DFT results

GGA-PBE predicts that trigonal Cd$_{4}$SeTe$_{3}$ in P3m1 has a formation energy per atom of -0.48 eV per atom. rVV10 gives rhombohedral AlB$_{2}$N$_{3}$ in R32 an atomic volume of 10.9 Å³/atom. GGA-PBE gives cubic MnTe$_{2}$ (manganese ditelluride) in Fd$\bar{3}$m a bulk modulus of 25 GPa. In experiments on MnTe2 (pyrite, Pa-3), the bulk modulus is 32.4 GPa. DFT-LDA predicts that Pb5Se2Te3 in C2/m (-1% biaxial strain in the (001) plane) has a ΔE vs. the undeformed cell of 2.131 meV atom⁻¹ and an average in-plane stress (σ$_{xx}$ + σ$_{yy}$)/2 (tensile > 0) of -1.156 GPa. GLLB-SC gives tetragonal SrHfO$_{3}$ (strontium hafnate) in P4/mbm a computed band gap of 6.82 eV. As measured, SrHfO3 (cubic perovskite, Pm-3m) has a band gap of 6.1 eV. HSE06@PBE gives baddeleyite-type NbNO in P2$_{1}$/c (+3% biaxial (001) strain at constant perpendicular cell length) a computed E$_{g}$ (direct) of 3.106 eV. In the lab, NbNO (P21/c) shows a band gap of 2.1 eV (film). r²SCAN predicts that monoclinic Y$_{2}$GeSiO$_{7}$ in Cm has a bulk modulus of 138 GPa. PBE+D3(BJ) gives orthorhombic SrPbSiGeO$_{6}$ in Pmmm ((001) plane strained biaxially by +1.5%) a ΔE vs. the undeformed cell of 6.236 meV atom⁻¹ and an average in-plane stress (σ$_{xx}$ + σ$_{yy}$)/2 (tensile > 0) of 5.782 GPa. HSE gives Co3InPbS2 in R-3m (-4.5% biaxial strain in the (0001) plane) a computed band gap of 1.11 eV. GGA-PBEsol predicts that NaBaCeAsO6 in F-43m ((001) in-plane biaxial strain of -4.5%, no out-of-plane cell relaxation) has an average nearest-neighbor distance of 2.023 Å, a shortest center-to-vertex distance in the Ba coordination polyhedron of 2.751 Å and a maximum first-shell Ba–neighbour separation r$_{max}$ of 2.815 Å. GGA-PBE gives tetragonal CeLaTa$_{2}$Se$_{2}$ in P4mm an atomic volume of 26.1 Å³/atom. GGA-PBEsol gives VHfCN in R3m (-1.5% biaxial strain in the (0001) plane) an atomic volume of 10.0 Å³/atom. MACE-MPA-0 (machine-learned potential) predicts that tetragonal WSeO$_{6}$ in P4/mmm has a lowest Γ-point phonon frequency excluding acoustic modes (imaginary reported as negative) of -362.3 cm⁻¹. GGA-PBEsol gives tetragonal EuPtGe$_{3}$ in I4mm an atomic volume of 19.6 Å³/atom. In the lab, it shows a volume of 20.05 Å³/atom (293 K, diffraction). GGA-PBE gives CoFe3 in P4/mmm (+1.5% biaxial strain in the (001) plane, other dimensions held) an electronic DOS in a window of about ±0.2 eV centered on the Fermi energy of 0.588 states/eV per atom, a ⟨v$_{F}$⟩ of 3.403 10⁵ m/s, a DOS spin polarization near E$_{F}$ of -5.40 % and a highest spin moment of any atom of 2.629 μ_B. MACE-MPA-0+D3(BJ) (machine-learned potential) gives trigonal In$_{4}$Se$_{3}$S in P3m1 a formation energy per atom of -0.53 eV per atom. r²SCAN gives MgZnW2O8 in P2 a computed E$_{g}$ (direct) of 3.358 eV. SevenNet-l3i5 (machine-learned potential) gives Pt2Co3Ni3 in P4mm a VRH shear modulus G of 92.52 GPa, a Young's modulus (Voigt–Reuss–Hill average) of 245.9 GPa, an elastic stiffness coefficient c$_{11}$ of 319.6 GPa, an elastic stiffness coefficient c$_{12}$ of 211.1 GPa, an elastic stiffness coefficient c$_{13}$ of 200.6 GPa and an elastic stiffness coefficient c$_{33}$ of 298.5 GPa. GGA-PBE gives tetragonal GeSi$_{3}$ in P$\bar{4}$m2 (remark: without LO-TO splitting) an ω$_{max}$(Γ) of 477 cm⁻¹. Experimentally, Si0.75Ge0.25 (diamond-type random alloy, Fd-3m) has a highest zone-centre phonon of 502 cm⁻¹ (film, 300 K, Raman scattering). DFT-LDA predicts that trigonal PtAuNi$_{2}$Si$_{2}$ in P3m1 ((0001) plane strained biaxially by -1%) has an out-of-plane strain ε$_{⊥}$ for the (0001) orientation of 1.545 %. revPBE predicts that monoclinic IrPdGeSi in Pm (+2.4% biaxial (100) strain at constant perpendicular cell length) has a computed band gap of 0.00 eV. PBEsol0 gives rhombohedral Mg$_{2}$SnSiO$_{6}$ in R3 (constrained to the Mg$_{2}$GeSiO$_{6}$ lattice) a computed band gap of 6.37 eV. GGA-PBE predicts that FeSi-type ruthenium monosilicide has an atomic volume of 13.3 Å³/atom. GGA-PBEsol gives stannite copper zinc germanium selenide a volumetric mass density of 5.620 g/cc, an average nearest-neighbor distance of 2.389 Å, a unit cell dimension a of 5.562 Å, a unit-cell parameter c of 11.10 Å and a Se-site bond length averaged over the 4 nearest neighbours of 2.407 Å. In the lab, it shows a density of 5.5 g/cm³ (tetragonal stannite, observed) and a = 5.62, c = 11.06 Å (stannite). GGA-PBE gives RuCoZnSi in F-43m (at 6 GPa) a unit cell dimension a of 5.819 Å, a volumetric mass density of 8.544 g/cc, an average nearest-neighbor distance of 2.520 Å and a Ru-site bond length averaged over the 8 nearest neighbours of 2.520 Å. GW (G0W0@PBE) gives monoclinic MgAlSe$_{2}$I in P2/m a computed band gap of 2.15 eV. r²SCAN predicts that orthorhombic Cd$_{4}$HgTe$_{5}$ in Imm2 (uniaxially strained by +0.5% along [100]) has a conduction-band effective mass of 0.07 m_0. GGA-PBE gives tetragonal Ba$_{2}$ZrTiO$_{6}$ in P4/mmm ((110) plane strained biaxially by -0.5%) (remark: doubtful) a hole effective mass (harmonic mean over directions) of 1.353 m_0. r²SCAN0 predicts that trigonal Mg$_{3}$As$_{2}$ (magnesium arsenide) in P$\bar{3}$m1 (constrained to the Mg$_{3}$Sb$_{2}$ lattice) has a computed E$_{g}$ (direct) of 1.664 eV. In experiments on unstrained Mg3As2 (cubic, Ia-3), the band gap is 2.6 eV. PET-OMat-S (machine-learned potential) gives orthorhombic WTi$_{3}$Si$_{4}$ in Pmm2 (pressurized to 8 GPa) an atomic volume of 14.2 Å³/atom. r²SCAN+D3(BJ) predicts that ReTe2 in Pnma has a formation energy per atom of 0.01 eV per atom. PET-OMat-S (machine-learned potential) gives Al2SeS in Pmn21 (at 2 GPa) an atomic volume of 23.6 Å³/atom.